Calculated properties

DFT-r2SCAN gives Ge4S7Te (Pm) (remark: doubtful: it includes the strain energy of another functional's geometry) a heat of formation of -0.22 eV per atom. DFT-r2SCAN predicts that TiCo<sub>3</sub>Ga<sub>4</sub> (P4/mmm) has a lowest optical phonon frequency at Γ (imaginary shown as negative) of 92.64 1/cm. DFT-r2SCAN gives SrHfP<sub>2</sub>O<sub>8</sub> (P-3) a heat of formation of -3.14 eV per atom. DFT-r2SCAN gives MgPt<sub>6</sub>Al (P4/mmm) an ab-plane electron-phonon resistivity at 300 K of 18.71 μΩ cm, a ρ<sub>c</sub> (phonon-limited, 300 K) of 19.98 μΩ cm, a dimensionless electron–phonon coupling λ<sub>el</sub>-ph of 0.516 and an electron MFP at 300 K of 5.186 nm. r2SCAN-L predicts that ordered Cd<sub>0.75</sub>Hg<sub>0.25</sub>TlCl (I-42m) (+2.4% (001) biaxial strain, out-of-plane dimension fixed) (remark: doubtful) has an average DOS within approximately ±0.4 eV of the Fermi level of 0.094 states/eV per atom. optB88-vdW gives ScBN<sub>2</sub> (R3m) a cell volume per atom of 10.0 A^3/atom. r2SCAN+D3(BJ) gives Sc<sub>3</sub>VO<sub>4</sub>Br<sub>4</sub> (Fmm2) a mean separation ⟨d⟩ between vanadium and its 4 closest neighbors of 2.063 Å. HSE12+SOC predicts that B2 AuMg (Pm-3m) has a cell volume per atom of 17.5 A^3/atom. In the lab, it shows a volume of 17.31 Å³/atom (diffraction). AM05 gives Sc<sub>2</sub>O<sub>2</sub>Se (P-3m1) a hole conductivity effective mass (directional harmonic mean) of 0.455 mₑ, a Hill-averaged shear modulus G<sub>H</sub> of 73.43 GPa, a VRH Young's modulus of 186.3 GPa, an elastic constant C<sub>11</sub> of 219.8 GPa and an elastic constant C<sub>12</sub> of 92.96 GPa. PET-OMat-S (machine-learned potential) gives Sn<sub>3</sub>Pb<sub>3</sub>S<sub>2</sub>Se<sub>4</sub> (C2) ((010) biaxial strain, ε = -1%) (remark: without LO-TO splitting) an ω<sub>max</sub>(Γ) of 195 1/cm. DFT-PBEsol predicts that infinite-layer SrCuO2 (P4/mmm) (+3.6% uniaxial strain along [110]) has an average DOS within approximately ±0.2 eV of the Fermi level of 0.186 states/eV per atom, an average Fermi velocity of 6.543 10⁵ m/s, a Drude ħω_p (rms average over x, y and z) of 4.055 eV, a (ρλ)_avg over directions of 20.26 10⁻¹⁶ Ω m², a strain energy of 12.90 meV per atom and a uniaxial stress (+ tensile, − compressive) of 8.845 GPa. DFT-r2SCAN predicts that MoPb<sub>2</sub> (I4/mcm) has a cell volume per atom of 22.7 A^3/atom.